formula & symmetry & case & lab value & functional & remark & result \\
\hline
Bi$_3$SBr$_7$ & P3m1 & - & - & r2SCAN+D4 & - & net magnetic moment μ 0.00 μ_B/atom \\
CoPt$_2$ & I4/mmm & neutral Co vacancy (V$_{Co}$) & - & r²SCAN & - & total magnetic moment difference (cell with one vacancy minus perfect cell) -2.27 μ_B \\
Li$_6$MnO$_4$ & P4$_2$/nmc & - & - & r2SCAN+U & - & elastic shear modulus 55 GPa; modulus of elasticity in tension 137 GPa \\
BaPtSi$_3$ & I4mm & neutral Ba vacancy (V$_{Ba}$) & - & r²SCAN & - & total magnetic moment difference (cell with one vacancy minus perfect cell) 0.00 μ_B \\
Ba$_5$Bi$_2$O$_2$ & P4/mmm & (112) surface & - & r2SCAN+rVV10 & - & ionisation energy 3.06 eV \\
Zn$_2$Al$_3$Sb$_3$Te$_2$ & C2 & - & - & r²SCAN & - & ΔH$_f$ -0.36 eV atom⁻¹ \\
Ta$_3$Co$_6$Ga$_2$Al & Immm & - & - & r2SCAN, from the Fermi surface & - & average plasma frequency 3.06 eV \\
Cu5O5N & P-1 & (-113) surface & - & r2SCAN+U+rVV10 & may be polar & E$_{surf}$ 1.15 J m-2 \\
Co$_3$Zn$_4$ & I4/mmm & - & - & r²SCAN & - & mass per unit volume 8.38 g/cm³; energy relative to competing phases 70 meV per atom; E$_{coh}$ 2.86 eV atom⁻¹; Fermi-level density of states 0.39 per eV per atom \\
InAl$_2$As$_3$ & Cc & - & - & the Wannier-Mott model (on r2SCAN's masses and permittivity) & by the Wannier-Mott model & computed exciton binding energy included in the optical gap 0.01 eV \\
AlBe2AgS4 & No. 82 & - & - & r²SCAN & - & net magnetic moment μ 0.00 μ_B/atom \\
LiCu$_3$Zr$_2$O$_6$ & P6$_3$/mcm & (11$\bar{2}$0) surface & - & r²SCAN & - & ionisation energy 5.24 eV \\
HoErWB$_6$ & Pbam & - & - & r2SCAN+rVV10 & - & mass per unit volume 10.04 g/cm³; energy relative to competing phases 5 meV per atom; Fermi-level density of states 0.09 per eV per atom \\
Ti3VReCoO & I41md & (001) surface & - & r²SCAN & - & E$_{surf}$ 2.71 J m-2 \\
Zr$_4$AlPb$_2$N$_2$ & P6$_3$/mmc & - & - & r²SCAN & - & net magnetic moment μ 0.00 μ_B/atom \\
AgCu2AsS4 & I-42m & - & - & the study of doping limits (r2SCAN, against HSE06's band edges) & - & n-type doping limit (E$_{CBM}$ − E$_F$) 0.57 eV; p-type Fermi-level pinning energy above the valence-band maximum -0.79 eV \\
Li$_2$CdSnS$_4$ & C2/m & - & Li2CdSnS4 (orthorhombic, Pmn21): band gap = 3.26 eV & HSE06 & - & computed bandgap energy 2.72 eV \\
Sr$_6$ZnFe$_2$WO$_{14}$ & C2 & - & - & r2SCAN+U & the magnetic order is undecided & maximum local magnetic moment 3.70 μ_B; magnetization 0.30 T; min(E$_{non}$-FM) − E$_{FM}$ 0.0 meV per magnetic atom \\
MnFe & Pmma & (012) surface & - & r²SCAN & perhaps lowered by a distortion & E$_{surf}$ 1.75 J m-2 \\
La$_6$Cu$_5$Sb$_8$ & I$\bar{4}$ & - & - & GGA-PBEsol & - & elastic shear modulus 46 GPa; modulus of elasticity in tension 114 GPa \\
Li$_4$Ba$_2$Cu$_{11}$ & P$\bar{3}$m1 & - & - & r2SCAN+rVV10 & - & compression modulus 32 GPa \\
CsRbSiTe$_3$ & C2/m & - & - & r2SCAN+rVV10 & - & compression modulus 13 GPa \\
Bi$_2$CuO$_4$ & P4/ncc & - & volume = 15.04 Å³/atom (diffraction) & HSE06 & - & atomic volume 15.3 Å³ per atom \\
La$_3$Si$_6$N$_{11}$ & P4bm & (001) surface & - & r²SCAN & may be polar & E$_{surf}$ 2.06 J m-2 \\
Na$_4$BiNb$_3$O$_{12}$ & R$\bar{3}$ & - & - & HSE06 & - & computed bandgap energy 3.75 eV \\
Bi$_2$Se$_2$S & P$\bar{3}$c1 & (0001) surface & - & r2SCAN+rVV10 & - & E$_{surf}$ 0.11 J m-2 \\
palmierite-type Pb$_3$V$_2$O$_8$ & - & - & - & r²SCAN & - & mass per unit volume 7.49 g/cm³; energy relative to competing phases 22 meV per atom; E$_{coh}$ 5.17 eV atom⁻¹ \\
RbTaW$_2$Se$_6$ & P6$_3$/mcm & - & - & HSE06 & - & computed minimum direct band gap 1.53 eV \\
Y$_2$Fe$_9$Al$_8$ & R$\bar{3}$m & (0001) surface & - & RPBE & on the Al side of (0001), nearest to Fe, at a higher saddle than the lowest, with the bond at 1.15 Å & transition-state energy E$_{TS}$ for dissociative adsorption of N$_2$ with the RPBE functional -0.23 eV \\
Ca$_9$Si$_4$O$_{16}$(O$_2$) & P2$_1$/c & - & - & HSE06 & - & computed bandgap energy 4.68 eV \\
NbSbO$_5$ & Cc & (010) surface & - & r²SCAN & - & ionisation energy 8.35 eV \\
Mg2AuInS4 & Pmn21 & - & - & r²SCAN & - & mass per unit volume 4.33 g/cm³; energy relative to competing phases 86 meV per atom; E$_{coh}$ 3.64 eV atom⁻¹ \\